DFT results

orthorhombic Al4GaAs5 (space group No. 44) by DFT (LDA) -> formation enthalpy -0.46 eV atom⁻¹
monoclinic Nb2CoPb3O9 (space group No. 8) by PBE+U -> formation enthalpy -2.22 eV atom⁻¹
rhombohedral ZrWTiC2 (space group No. 160) by SCAN (remark: doubtful: it includes the strain energy of another functional's geometry) -> formation enthalpy -0.63 eV atom⁻¹
Ta2TiSi6 (space group C222) by LAK (remark: doubtful: it includes the strain energy of another functional's geometry) -> formation enthalpy -0.39 eV atom⁻¹
β-trisilicon tetranitride, P63/m starting geometry by revPBE (remark: doubtful: it includes the strain energy of another functional's geometry) -> formation enthalpy -0.85 eV atom⁻¹ [measured: formation enthalpy = -828 kJ/mol, or -1.226 eV/atom (powder, 298.15 K, fluorine combustion calorimetry)]
xenotime-type lutetium(III) phosphate by DFT (PBEsol) -> formation enthalpy -3.19 eV atom⁻¹ [measured: formation enthalpy = -1956 kJ/mol (powder, 298.15 K, oxide-melt solution calorimetry)]
tetragonal Al4Pt4Fe4Eu (space group No. 139) by PBE+U -> formation enthalpy -0.51 eV atom⁻¹
trigonal Bi2SbTe2S (space group No. 164) by DFT (r2SCAN) -> formation enthalpy -0.02 eV atom⁻¹
SnCdZn2O4 (space group P1) by DFT (PBE) -> formation enthalpy -1.17 eV atom⁻¹
Na2KS3 (space group Amm2) by r2SCAN+D3(BJ) (remark: doubtful: it includes the strain energy of another functional's geometry) -> formation enthalpy -1.10 eV atom⁻¹
cubic trigermanium tetranitride (space group No. 220) by rev-vdW-DF2 (remark: doubtful: it includes the strain energy of another functional's geometry) -> formation enthalpy -0.08 eV atom⁻¹ [measured: Ge3N4 (phase not stated): formation enthalpy = -65.3 kJ/mol, or -0.0967 eV/atom (298 K)]
SrPbTiSnO6 (space group Pmm2) by DFT (PBE) (remark: doubtful: it includes the strain energy of another functional's geometry) -> formation enthalpy -2.15 eV atom⁻¹
rhombohedral Sc2InLaO6 (space group No. 155) by DFT (PBE) (remark: doubtful: it includes the strain energy of another functional's geometry) -> formation enthalpy -3.07 eV atom⁻¹
hexagonal hafnium(III) nitride (space group No. 194), initialized in the NiAs-type phase by PET-OMAD-S (machine-learned potential) -> formation enthalpy -1.58 eV atom⁻¹ [measured: HfN (cubic, Fm-3m): formation enthalpy = -88.24 kcal/mol]
Mg2CdCaS4 (space group Cm) by PW91 (remark: doubtful: it includes the strain energy of another functional's geometry) -> formation enthalpy -1.37 eV atom⁻¹
tetragonal Co2GeSi (space group No. 123) by DFT (PBEsol) -> formation enthalpy -0.28 eV atom⁻¹
cubic ZnBa2SO6 (space group No. 225) by DFT (PBE) -> formation enthalpy -1.68 eV atom⁻¹
monoclinic Ni3Cr3B2 (space group No. 4) by DFT (PBE) -> formation enthalpy -0.16 eV atom⁻¹
trigonal Si2CGe (space group No. 156) by DFT (PBE) -> formation enthalpy 0.34 eV atom⁻¹
B2 TiRu (space group No. 221) by DFT (LDA) -> formation enthalpy -0.78 eV atom⁻¹ [measured: formation enthalpy = -154 kJ/mol (by calorimetry)]
monoclinic Pb2CoCa7O12 (space group No. 5) by PBE+U -> formation enthalpy -2.52 eV atom⁻¹
hexagonal TaMoS4 (space group No. 187) by rev-vdW-DF2 -> formation enthalpy -1.10 eV atom⁻¹
WHfSTe3 (space group P3m1) by rev-vdW-DF2 -> formation enthalpy -0.57 eV atom⁻¹
orthorhombic SnAu6Ge (space group No. 25) by DFT (PBE) (remark: doubtful: it includes the strain energy of another functional's geometry) -> formation enthalpy 0.00 eV atom⁻¹
SrSc2PbO6 (space group R32) by MACE-MPA-0 (machine-learned potential) -> formation enthalpy -2.67 eV atom⁻¹
tetragonal PMnO3 (space group No. 99) by DFT (PBE) (remark: not the ground state; doubtful: it includes the strain energy of another functional's geometry) -> formation enthalpy -0.89 eV atom⁻¹
PbZnHgTe3 (space group Imm2) by PET-OMat-S (machine-learned potential) -> formation enthalpy -0.25 eV atom⁻¹
monoclinic SiGe2P4 (space group No. 11) by DFT (PBEsol) -> formation enthalpy 0.19 eV atom⁻¹
orthorhombic Pt3PbS4 (space group No. 47) by DFT (PBE) (remark: doubtful: it includes the strain energy of another functional's geometry) -> formation enthalpy -0.28 eV atom⁻¹
rhombohedral TiSnPb2O6 (space group No. 160) by DFT (PBEsol) -> formation enthalpy -1.95 eV atom⁻¹
cubic SnNiCu2 (space group No. 225) by r2SCAN+rVV10 -> formation enthalpy 0.05 eV atom⁻¹ [measured: SnNiCu2 (alloy, Fm-3m): formation enthalpy = -56.39 kJ/mol (298 K, tin solution drop calorimetry)]
monoclinic Ag7InS4 (space group No. 12) by DFT (PBEsol) -> formation enthalpy -0.01 eV atom⁻¹